Calculated properties

Task: estimate the r2SCAN result for Pb2MnWO6 (space group Fm-3m, No. 225).
Answer: formation energy per atom -1.88 eV/atom

Q: What does MACE-MPA-0 (machine-learned potential) give for SrSnTeO$_6$ (space group #149) (remark: without LO-TO splitting)?
A: The highest optical phonon frequency at Γ is 641 cm⁻¹.

Q: What does PBEsol give for CuAl$_3$As$_2$S$_2$ (space group #115) (remark: without LO-TO splitting)?
A: The highest optical phonon frequency at Γ is 431 cm⁻¹.

In experiments on Ti2Cu3 (I4/mmm), a = 3.14, c = 13.962 Å (diffraction).
Task: estimate the r2SCAN result for Ti2Cu3 (space group I4/mmm).
Answer: crystallographic density D$_x$ 6.948 g cm⁻³, average nearest-neighbor distance ⟨d$_{NN}$⟩ 2.589 Å, cell parameter a 3.099 Å, cell length c 14.25 Å and average nearest-neighbor distance at the 14-coordinate Ti site 2.799 Å

Q: What does BEEF-vdW give for CdZrN$_2$ (space group #141)?
A: The average electron effective mass is 0.20 mₑ.

Task: estimate the HSE06 result for CdAl$_2$C (space group #194).
Answer: mean density of states in a window of roughly ±0.2 eV centred on E$_F$ 0.252 states/eV per atom

Q: What does r²SCAN+D3(BJ) give for La$_2$PBr$_2$ (space group #164)?
A: The mean density of states in a window of roughly ±0.2 eV centred on E$_F$ is 0.343 states/eV per atom.

In experiments on TiTe (P63/mmc) at ambient pressure, the volume is 20.34 Å³/atom (diffraction).
Q: What does PBEsol give for NiAs-type TiTe (external pressure of 3 GPa)?
A: The volume per atom is 19.8 A^3/atom.

Q: What does r2SCAN give for ZrTiN$_2$ (space group #8)?
A: The formation energy per atom is -1.89 eV/atom.

Q: What does PBEsol give for HfMnCoPt (space group #47) (lattice parameters set to VMnCoPt values)?
A: The magnetic moment per atom is 0.45 Bohr magnetons per atom.

Q: What does HSE06+D3 give for SeOH2 (space group Pca21) (at 3 GPa)?
A: The volume per atom is 11.0 A^3/atom.

Task: estimate the r²SCAN+rVV10 result for KMn2Br7 (space group Cmmm) (remark: not the ground state).
Answer: magnetic moment per atom 0.80 Bohr magnetons per atom

Task: estimate the SevenNet-l3i5 (machine-learned potential) result for TiNbMoCu (space group #47) (+1.5% biaxial strain parallel to (001)).
Answer: ΔE vs. the undeformed cell 2.478 meV atom⁻¹ and avg. in-plane stress (+ = tension) 1.637 GPa

Task: estimate the PBEsol result for MgLa$_3$O (space group #221) (+2% strain applied along the [001] axis).
Answer: volume per atom 25.9 A^3/atom

Q: What does r²SCAN+rVV10 give for W$_2$FePt$_9$ (space group #123)?
A: The mean density of states in a window of roughly ±0.4 eV centred on E$_F$ is 0.806 states/eV per atom, the spin polarization near E$_F$ is -50.23 % and the largest single-site spin moment (m$_{max}$) is 3.492 Bohr magnetons.

Experiment gives PdSe2 (Pbca) a volume of 21.20 Å³/atom (diffraction).
Q: What does optPBE-vdW give for PdSe$_2$ (space group #194)?
A: The volume per atom is 21.9 A^3/atom.

Q: What does PBEsol+DMFT give for La$_2$Rh$_4$FeAs$_3$ (space group #115)?
A: The highest long-lived on-site d-electron moment in the paramagnetic (PM) phase is 2.562 Bohr magnetons and the maximum equal-time d-shell moment is 2.771 Bohr magnetons.

Q: What does HSE12s give for a sheet of Sn4Se3Te (+2.25% biaxial strain in its plane)?
A: The ionization potential is 4.93 eV.

Q: What does HSE06+D3 give for TiBr2Cl (space group Amm2) (-1% biaxial strain in the (100) plane)?
A: The calculated E$_g$ is 1.70 eV.

Task: estimate the HSE06 result for Au3AgIn2 (space group P3m1) (remark: doubtful: it includes the strain energy of another functional's geometry).
Answer: formation energy per atom -0.04 eV/atom

Task: estimate the r2SCAN result for PdPt3GeSi3 (space group R3m).
Answer: mean density of states in a window of roughly ±0.2 eV centred on E$_F$ 0.174 states/eV per atom

Task: estimate the PBEsol result for Be$_2$SnPbP$_4$ (space group #82).
Answer: volume per atom 20.0 A^3/atom

Task: estimate the rVV10 result for C$_6$H$_4$BCl$_3$N$_2$Se (space group #12).
Answer: lowest zone-centre optic mode frequency (negative when imaginary) 54.01 cm⁻¹

In experiments on C6H6N2OS2 (P21) at ambient pressure, the volume is 11.79 Å³/atom (203 K, diffraction).
Q: What does HSE06+D3(BJ) give for C$_6$H$_6$N$_2$OS$_2$ (space group #4) (external pressure of 0.5 GPa)?
A: The volume per atom is 10.9 A^3/atom.

When unstrained Co2FeAl (Fm-3m) is measured, the saturation moment per atom is 1.38 μB.
Q: What does HSE06 give for full-Heusler Co$_2$FeAl (+2.4% biaxial strain parallel to (110))?
A: The magnetic moment per atom is 1.27 Bohr magnetons per atom.

Task: estimate the PBEsol result for K$_2$HgCl$_4$ (space group #12).
Answer: lattice parameter b 4.159 Å, cell length c 7.950 Å, crystallographic density D$_x$ 3.498 g cm⁻³, average nearest-neighbor distance ⟨d$_{NN}$⟩ 2.746 Å and cell angle beta (conventional cell) 120.3 °

Task: estimate the RPA@r²SCAN result for Ni2CuSn (space group P4/mmm).
Answer: total-energy difference E − E_Fm$\bar{3}$m 23.33 meV atom⁻¹

Q: What does HISS give for Sr$_2$BiI (space group #166) (P2/m ordered phase, 50% dissimilar pairs)?
A: The calculated E$_g$ is 1.71 eV.

Q: What does HSE06 give for CoCuO$_4$ (space group #109)?
A: The volume per atom is 8.9 A^3/atom.

Task: estimate the PBEsol result for 2H-YCuO2 (space group P63/mmc) (-4.5% biaxial strain in the (0001) plane, other dimensions held).
Answer: calculated minimum vertical band gap 2.748 eV

Task: estimate the r²SCAN-L result for CaAuP (space group #187).
Answer: mean density of states in a window of roughly ±0.2 eV centred on E$_F$ 0.216 states/eV per atom

Task: estimate the r2SCAN result for W$_2$Mo$_2$NbCrC$_6$ (space group #8) (-1.2% biaxial strain parallel to (001)).
Answer: mean density of states in a window of roughly ±0.4 eV centred on E$_F$ 0.332 states/eV per atom, ΔE vs. the undeformed cell 7.081 meV atom⁻¹ and avg. in-plane stress (+ = tension) -9.401 GPa